Calculated properties

| Formula | Space group | observed | Theory | Formation energy per atom [eV atom⁻¹] |
|---|---|---|---|---|
| orthorhombic Cu$_2$NiO$_3$ | Pmmn, orthorhombic | - | r2SCAN+U | -0.9 |
| Ni2MnAl | Fm-3m | Ni2MnAl (alloy, Pm-3m): formation enthalpy -128 kJ/mol (high-temperature direct reaction calorimetry) | DFT (r2SCAN) | -0.5 |
| RuPt8 | I4/mmm | - | DFT (r2SCAN) | 0.0 |
| cubic spinel trigermanium tetranitride | - | Ge3N4 (phase not stated): formation enthalpy -15.1 kcal/mol (298 K) | DFT (r2SCAN) | -0.1 |
| orthorhombic LiGaTeS | Pna2$_1$, orthorhombic | - | DFT (r2SCAN) | -0.9 |
| K2Ni5Si4 | C2/m | - | DFT (r2SCAN) | -0.3 |
| monoclinic zinc molybdenum oxide | P2/c, monoclinic | ZnMoO4 (P-1): formation enthalpy -1.9687 eV/atom | r2SCANh | -2.0 |
| monoclinic LuPtF$_7$ | P2$_1$/c, monoclinic | - | DFT (r2SCAN) | -2.8 |
| edgarbaileyite (Hg$_6$Si$_2$O$_7$) | - | - | DFT (r2SCAN) | -1.4 |
| rhombohedral Mg$_3$Al$_2$Se$_6$ | R$\bar{3}$m, rhombohedral | - | hybrid DFT (HSE06) | -1.2 |
| orthorhombic Sb$_4$S$_3$ | Pnma, orthorhombic | - | DFT (r2SCAN) | -0.2 |
| rhombohedral Bi$_2$Sb$_2$Se$_3$ | R$\bar{3}$m, rhombohedral | - | r2SCAN+D4 | -0.2 |
| cubic TiOsBe$_2$ | Fm$\bar{3}$m, cubic | - | DFT (r2SCAN) | -0.3 |
| rhombohedral Er$_2$Ir$_3$Si | R$\bar{3}$m, rhombohedral | - | DFT (r2SCAN) | -1.1 |
| tetragonal Tm$_2$CdGe$_2$ | P4/mbm, tetragonal | - | DFT (r2SCAN) | -0.8 |
| rhombohedral Y$_3$InO$_6$ | R$\bar{3}$, rhombohedral | - | r2SCAN+rVV10 | -3.4 |
| Cd3BeS4 | P-43m | - | DFT (r2SCAN) | -0.9 |
| rhombohedral ScInTe$_3$ | R3c, rhombohedral | - | r2SCAN+rVV10 | -0.9 |
| tetragonal Cu$_2$ZnGeTe$_4$ | I$\bar{4}$, tetragonal | - | r2SCAN+rVV10 | -0.2 |
| monoclinic Zr$_6$Co$_2$N | P2$_1$/c, monoclinic | - | DFT (r2SCAN) | -0.6 |
| LaCrO₄Cl | C2/m, #12 | - | r2SCAN+U | -2.5 |
| monoclinic Mo$_4$O$_4$(PO$_4$)$_5$ | Cc, monoclinic | - | r2SCAN+rVV10 | -2.2 |
| TaNiP2 | Pnma | - | DFT (r2SCAN) | -0.8 |
| Hg3HfTe2Cl6 | P21/c | - | r2SCAN+rVV10 | -1.3 |
| Mg2Ir6B | Fm-3m | - | DFT (r2SCAN) | -0.3 |
| rhombohedral SrGa$_2$P$_2$ | R$\bar{3}$m, rhombohedral | - | hybrid DFT (HSE06) | -0.8 |
| tetragonal LiAg$_6$Cd | P4/mmm, tetragonal | - | DFT (r2SCAN) | -0.1 |
| Ba3P6O6N8 | P-3 | - | hybrid DFT (HSE06) | -1.7 |
| orthorhombic Th$_5$Ge$_4$Te | Immm, orthorhombic | - | r2SCAN+rVV10 | -1.0 |
| CaBeGe2As4 | I-4 | - | B3LYP | -0.3 |
| orthorhombic Hf$_2$Ir$_5$Si$_3$ | Cmc2$_1$, orthorhombic | - | DFT (r2SCAN) | -0.9 |
| orthorhombic Ca$_3$CdO$_4$ | Pmmn, orthorhombic | - | DFT (r2SCAN) | -2.7 |